Computed values

hcp Ni in P63/mmc, #194 | DFT-PBE | elastic stiffness c12 143.3 GPa | elastic stiffness c13 122.7 GPa | elastic stiffness c33 336.3 GPa | elastic stiffness c44 56.19 GPa | largest local magnetic moment (spin contribution) 0.624 Bohr magnetons | isotropic Poisson ratio (VRH) 0.325 [lab value: Ni (Fm-3m): ordered moment = 0.6 μB (for Ni, reduced to saturation at 0 K); Ni (phase not stated): Poisson's ratio = 0.31 (polycrystal, 298 K, wrought, value given for metal and its alloys)]